CsCl-type YbAg: theory against experiment

Density. Calculations give 9.86 g/cm³ with r²SCAN, 10.1 g/cm³ with r²SCAN+rVV10 and 9.47 g/cm³ with PBE. Experiment gives 9.36 g/cm³ (high-temperature form, CsCl type, X-ray density, X-ray diffraction).

Volume. Calculations give 24.62 Å³/atom with PBE, 23.66 Å³/atom with r²SCAN and 23.09 Å³/atom with r²SCAN+rVV10. In the lab it is 24.89 Å³/atom (diffraction).